Computed values

- orthorhombic CrNi₃ (Pmmn): PBE (remark: not the ground state) density of states within about 0.4 eV of the Fermi level 1.331 states/eV per atom, spin polarisation near the Fermi level 25.63 %, largest spin moment on one atom 0.893 μB
- monoclinic InZnSiN₃ (Cc): r2SCAN calculated band gap 1.98 eV
- zirconium disulfide, 2D form, parallel bilayer, S-on-Zr stacking: PET-OMat-S+D3(BJ) (machine-learned potential) binding energy of the two layers 0.352 J/m²
- orthorhombic ordered PdSi₀.₅Ge₀.₅ (Pmc2₁), 1/1 SL: PET-OMat-S (machine-learned potential) elastic Debye temperature 313.1 K
- trigonal Hf₂S₂TeSe (P3m1), 1/1 SL: revPBE density of states within about 0.4 eV of the Fermi level 0.170 states/eV per atom
- In2TeSe, sheet, two layers, turned 180°, Se over Te: HSE06 calculated band gap 1.57 eV
- AuSn2Sb2 (Pban), 2 + 2 superlattice: PBE calculated band gap 0.00 eV
- cadmium fluoride, 2D form, bilayer, 0° twist, F over deeper-lying F: LDA ionization potential 9.13 eV
- hafnium diselenide, 2D form, parallel-stacked bilayer, Se on top of Se: optB86b-vdW ionization potential 6.26 eV
- hexagonal TaNb₅C₆ (P-62m): r2SCAN energy of formation -0.60 eV per atom
- CdSiSeTe₂, 2D form: rev-vdW-DF2 lattice constant a 3.819 Å, mean distance to the nearest neighbour 2.778 Å, height between the outermost atoms 6.888 Å
- trigonal HfMoC₂ (P-3m1): PBE volume 11.9 Å³ per atom
- monoclinic RuPtIr₂Co₂ (Pm), 1/1 SL: r2SCAN density of states within about 0.4 eV of the Fermi level 1.050 states/eV per atom, spin polarisation near the Fermi level -14.34 %, largest spin moment on one atom 1.935 μB
- Na2SiO3 (Cmc21): MACE-MPA-0 (machine-learned potential) volume 13.4 Å³ per atom [lab value: volume 12.58 Å³/atom (diffraction)]
- Na2O (Fm-3m): PBEsol volume 14.1 Å³ per atom [lab value: volume 14.25 Å³/atom (diffraction)]
- orthorhombic Zr₂MoWGe₄Si₄ (Pmc2₁), 2/2 SL: PBE energy of formation -0.24 eV per atom